compound & symmetry & method & remark & highest zone-center phonon [cm⁻¹] & lab value \\
\hline
ScCaLiF₆ & P3, #143 & HSE & without LO-TO splitting & 463 & - \\
alpha-GeTe & R3m, #160 & MACE-MPA-0 (machine-learned potential) & without LO-TO splitting & 140 & highest zone-centre phonon 127 cm⁻¹ (rhombohedral ferroelectric, Raman scattering) \\